First-principles data

Nb3TeI4Br3 (P3m1)
functional: r²SCAN+rVV10
net spin moment: 0.0 μ_B/atom

SiB6O11 (C2)
functional: r2SCAN meta-GGA
net spin moment: 0.0 μ_B/atom

F6Li2Pd (Pnnm, No. 58)
functional: r²SCAN+rVV10
net spin moment: 0.0 μ_B/atom

Hg8MnPd (Pm, No. 6)
functional: r2SCAN meta-GGA
net spin moment: 0.0 μ_B/atom

SbTeTh (I4/mmm, No. 139)
functional: r²SCAN+rVV10
net spin moment: 0.0 μ_B/atom

BaNb2O6 (Amm2, No. 38)
functional: r2SCAN meta-GGA
net spin moment: 0.0 μ_B/atom

Au6Cs2LiSc (Fm-3m, No. 225)
functional: r²SCAN+rVV10
net spin moment: 0.0 μ_B/atom

BiNiSe (P2_13, No. 198)
functional: r2SCAN meta-GGA
remark: the magnetic order is undecided
net spin moment: 0.0 μ_B/atom

BiEuIr (Pnma, No. 62)
functional: DFT (PBE)
net spin moment: 0.0 μ_B/atom

F3Fe (P6_3/mmc, No. 194)
functional: r²SCAN+U
net spin moment: 0.0 μ_B/atom

CaHLaNi10 (Cmmm, No. 65)
functional: r2SCAN meta-GGA
net spin moment: 0.3 μ_B/atom

ZrSi2-type HfSi2
functional: DFT (PBE)
net spin moment: 0.0 μ_B/atom

Cs2H5Rh (P4/mmm, No. 123)
functional: r2SCAN meta-GGA
net spin moment: 0.0 μ_B/atom

CuF4Rb2 (Cmce, No. 64)
functional: r2SCAN meta-GGA
remark: the magnetic order is undecided
net spin moment: 0.1 μ_B/atom

Ca2FeReO6 (P21/c)
functional: DFT (PBE)
net spin moment: 0.3 μ_B/atom
measured: saturation moment per atom 0.312 μB (polycrystal, 4 K, extraction magnetometry at 30 T)

CCl2OPt (P4_2/m, No. 84)
functional: r²SCAN+D4
net spin moment: 0.0 μ_B/atom

FeLi2O4 (Pmn2_1, No. 31)
functional: r²SCAN+U
net spin moment: 0.3 μ_B/atom

Br7NbTa2 (I4/mmm, No. 139)
functional: r²SCAN+D4
net spin moment: 0.0 μ_B/atom

GaNi7 (Fm-3m, No. 225)
functional: DFT (PBE)
net spin moment: 0.4 μ_B/atom

Fe6Mn2Nb4Y (P6/mmm, No. 191)
functional: r2SCAN meta-GGA
remark: the magnetic order is undecided
net spin moment: 0.0 μ_B/atom

KLaSi (P6_3/mmc, No. 194)
functional: r2SCAN meta-GGA
net spin moment: 0.0 μ_B/atom

MgS2Zn (Pna2_1, No. 33)
functional: r2SCAN meta-GGA
net spin moment: 0.0 μ_B/atom

MnO4Ti2 (P4_1, No. 76)
functional: r²SCAN+U+rVV10
net spin moment: 0.4 μ_B/atom

FeRh2Zn (P4/mmm, No. 123)
functional: r2SCAN meta-GGA
net spin moment: 0.0 μ_B/atom